Simulation summary

Calculations on neutral lithium at an interstitial site in ordered Ge0.25Si0.75O2 (space group C2) (24-atom cell) with LAK yield a theoretical largest energy gap near the Fermi level of 4.712 eV and a theoretical E_LUMO − E_HOMO of 0.000 eV.

Calculations on MgO(110) surface (space group Fm-3m) (14.9 Å film) with DFT-r2SCAN yield an EA of 2.09 eV. As measured, MgO (Fm-3m) has an electron affinity of 1 eV.

Calculations on Ge2Sb2Te5(010) surface (space group Cm) (6.0 Å film) with DFT (LDA) yield a theoretical minimum vertical band gap of 0.501 eV. As measured, bulk Ge2Sb2Te5 (hexagonal, P-3m1) has an optical gap of 0.5 eV.

Calculations on Sc2AlIn3N6(010) surface (space group C2/m) (9.5 Å film) with DFT-r2SCAN (remark: doubtful: it includes the strain energy of another functional's geometry) yield an E_surf of 2.00 J m⁻².

With r2SCAN+rVV10, we obtain for Ga substituting for Si (next to 1 Ge and 3 Si) in GeSi2 (space group P-3m1) (under -1.2% of biaxial strain in the (0001) plane ({111} on the underlying cubic axes), 1 in 36) a substitution energy E_sub of 0.35 eV.

Calculations on a sheet of AlN with DFT-HSE06 yield a theoretical energy gap of 4.04 eV.

With vdW-DF2, we obtain for ordered In0.5Ga0.5N(11-20) surface (space group P3m1) (10.1 Å film) a theoretical energy gap of 0.76 eV. In the lab, In0.5Ga0.5N (alloy, wurtzite, P63mc) shows a band gap of 1.75 eV (film, 295 K, optical absorption).

Calculations on a bismuth substitutional on arsenic in lucabindiite (KAs4O6Cl) (1 in 12) with DFT-PBE yield a unit-cell parameter a of 5.404 Å, a length of lattice vector c of 9.402 Å, an average distance from the dopant site to its 3 nearest neighbors of 2.176 Å and a change in average atomic volume of 4.513 %.